{"compound": "AlN", "space_group": "Fm-3m, no. 225", "method": "r2SCAN", "atomic volume [Å³ per atom]": 8.2, "experiment": "AlN (P63mc): volume 10.43 Å³/atom (diffraction)"}
{"compound": "Cu3GaN", "space_group": "Pm-3m, no. 221", "method": "PBEsol", "atomic volume [Å³ per atom]": 12.0}